{"formula": "alpha-GaCuO₂", "case": "(112̄0) slab, 5.9 Å thick film", "xc": "PBEsol", "E_vac − E_VBM [eV]": 4.89}
{"formula": "ordered InTe₀.₂₅S₀.₂₅Se₀.₅", "sg": "#8", "case": "2D sheet, layer number N = 1", "xc": "PBE+D3(BJ)", "remark": "doubtful", "CBM depth below vacuum [eV]": 4.50}
{"formula": "NiPtTi₂Si₂", "sg": "#11", "xc": "PBEsol", "mean atomic volume [Å³/atom]": 13.7}
{"formula": "AlGaSe₃", "sg": "#9", "case": "(010) slab, 10.3 Å thick film", "xc": "HSE06@PBE", "calculated band gap [eV]": 2.58}
{"formula": "TaMoS3Se", "sg": "P3m1", "case": "I substituting for S (site 1 of 3), 1 in 12", "xc": "PET-OMat-S (machine-learned potential)", "remark": "doubtful: it includes the strain energy of another functional's geometry", "substitutional energy [eV]": 0.61}
{"formula": "AlAs", "case": "(110) slab, 6.1 Å thick film", "xc": "rSCAN", "E_vac − E_VBM [eV]": 5.64, "expt.": "AlAs (F-43m): ionisation energy 6 eV"}
{"formula": "MgZn4S4Se", "sg": "R3m", "xc": "PET-MAD-S 1.6 (machine-learned potential)", "remark": "without LO-TO splitting", "highest optical phonon frequency at Γ [1/cm]": 394}
{"formula": "VSn2SSe5", "sg": "Cm", "xc": "r2SCAN+rVV10", "density of states within about 0.2 eV of the Fermi energy [states/eV per atom]": 0.278}
{"formula": "Cd₃Se₂Te", "sg": "#156", "case": "(112̄0) slab, 9.0 Å thick film", "xc": "HSE06@PBE", "calculated direct gap Eg,dir [eV]": 1.946}
{"formula": "TiPbSb₂", "sg": "#160", "case": "neutral Ti(Pb), 28 atoms/cell", "xc": "PBE", "average displacement of first-nearest-neighbor atoms away from the defect site [angstrom]": -0.387, "largest displacement of a host atom [angstrom]": 0.407}
{"formula": "Ga₂Th", "sg": "#191", "case": "Si(Ga), -0.75% biaxial strain in the (0001) plane, 1/16 doping", "xc": "r2SCAN", "substitutional energy [eV]": 0.27}
{"formula": "D019 SnMg₃", "xc": "PBE", "mean atomic volume [Å³/atom]": 23.0}
{"formula": "M'-YTaO4", "sg": "P2/c", "case": "(010) surface, 10.8 Å film", "xc": "HSE06@PBE", "calculated band gap [eV]": 6.07, "expt.": "YTaO4 (P2/c): optical gap 5.1 eV (at an unstated temperature, from absorption and luminescence, on a powder)"}
{"formula": "ordered Ge₀.₂₅Sn₀.₇₅", "sg": "#10", "case": "Ga(Sn) (next to 1 Ge and 3 Sn), dopant: Ga, 16.7%", "xc": "LDA", "lattice constant a [angstrom]": 7.539, "cell length b [angstrom]": 4.333, "c lattice constant [angstrom]": 7.583, "⟨d⟩ from the doped site to its 4 NNs [angstrom]": 2.578, "lattice volume change on a per-atom basis [%]": -5.676}
{"formula": "ordered W₀.₅Mo₀.₅GeSi", "sg": "#38", "case": "(010) slab, 9.3 Å thick film", "xc": "revPBE", "remark": "doubtful: it includes the strain energy of another functional's geometry", "γ_surf [J/m^2]": 1.75}
{"formula": "SnPtS4", "sg": "C2/m", "xc": "HSE06", "calculated direct gap Eg,dir [eV]": 2.072}
{"formula": "LiHf2Rh4In", "sg": "R-3m", "case": "neutral Hf-on-Li antisite, 32-atom cell, from the pure elements", "xc": "PBEsol", "energy of formation [eV]": -0.56}
{"formula": "NiPtFe", "sg": "#156", "case": "(112̄0) slab, 4.0 Å thick film", "xc": "PBEsol", "density of states within about 0.2 eV of the Fermi energy [states/eV per atom]": 1.130, "spin polarization near EF [%]": -58.87, "maximum local spin moment [Bohr magnetons]": 2.972}
{"formula": "ordered CdIn₁.₅Ga₀.₅O₄", "sg": "#166", "xc": "PBE", "mass density [g/cm3]": 6.606, "avg. NN distance rNN [angstrom]": 2.126, "lattice constant a [angstrom]": 6.531, "c lattice constant [angstrom]": 15.66, "average distance d_avg from In to the 6 nearest atoms [angstrom]": 2.203, "average distance d_avg from Ga to the 6 nearest atoms [angstrom]": 2.069}
{"formula": "B₈As₄BiSb₃", "sg": "#119", "xc": "PBE", "mean atomic volume [Å³/atom]": 16.3}
{"formula": "TiHgN₂", "sg": "#156", "case": "(112̄0) slab, 6.9 Å thick film", "xc": "PBE", "calculated band gap [eV]": 1.44}
{"formula": "rock salt ZrN", "case": "(110) slab, 8.1 Å thick film", "xc": "PBE", "WF [eV]": 2.94, "expt.": "ZrN (Fm-3m): work function 3.9 eV"}
{"formula": "ordered Ge₀.₅Sn₀.₅S₀.₅Te₀.₅", "sg": "#160", "xc": "LDA", "calculated band gap [eV]": 0.41}
{"formula": "Ag₈SO₃", "sg": "#216", "xc": "PBEsol", "remark": "doubtful: the cell and its end members may not have kept one structure", "ΔE_mix vs. Pn3̄m Ag₂O and Pn3̄m Ag₂S [meV atom⁻¹]": 26.69}
{"formula": "β-ZrSi", "sg": "Cmcm", "case": "(010) surface, 9.9 Å film", "xc": "PBE", "WF [eV]": 3.17}
{"formula": "ordered Sn₀.₅Si₀.₂₅Ge₀.₂₅O₂", "sg": "#71", "xc": "PBEsol", "average distance d_avg from Si to the 6 nearest atoms [angstrom]": 1.837}
{"formula": "NbScSrBaO₆", "sg": "#129", "xc": "LDA", "remark": "doubtful", "effective mass of electrons [m_0]": 0.41}
{"formula": "AlRh", "sg": "#166", "xc": "LAK", "remark": "doubtful", "density of states within about 0.4 eV of the Fermi energy [states/eV per atom]": 0.268}
{"formula": "SnTiMgO₅", "sg": "#36", "xc": "rigid-ion Morse (force field)", "G_VRH [GPa]": 74.23, "Young's modulus (Voigt–Reuss–Hill average) [GPa]": 192.3, "highest Γ-point phonon frequency of the simulation cell [1/cm]": 849.1, "ΔE_mix vs. Cmcm MgTi₂O₅ and Cmcm MgSn₂O₅ [meV atom⁻¹]": 10.45, "ν_VRH": 0.296, "isotropic aggregate VP [km/s]": 7.478}
{"formula": "ScGe₂SbSe₅", "sg": "#156", "case": "2D sheet, layer number N = 1", "xc": "vdW-DF-C09", "remark": "doubtful: it includes the strain energy of another functional's geometry", "formation energy per atom [eV atom⁻¹]": -0.66}
{"formula": "WNbS₂Te₂", "case": "Ta(Nb) in a sheet, dopant: Ta, 25%", "xc": "PBEsol", "remark": "doubtful", "WF [eV]": 4.85}
{"formula": "ordered Zn₀.₅Cd₀.₅CO₃", "sg": "#148", "case": "neutral V(O), 40-atom cell, μi = μi(pure element)", "xc": "r2SCAN+D3(BJ)", "energy of formation [eV]": 4.62}